* ZrAu2 (I4/mmm): DFT (r2SCAN) spin contribution to the Zr magnetic moment 0.18 μB
* C15 ZrFe2 (Fd-3m, no. 227): hybrid DFT (HSE06) spin contribution to the Zr magnetic moment 0.97 μB, spin contribution to the Fe magnetic moment 3.03 μB [experiment: ordered moment 0.32 μB (for Zr, opposite to the moments of iron, at 4.2 K, by polarised neutron diffraction, on a single crystal), ordered moment 1.56 μB (MgCu2 type, for Fe)]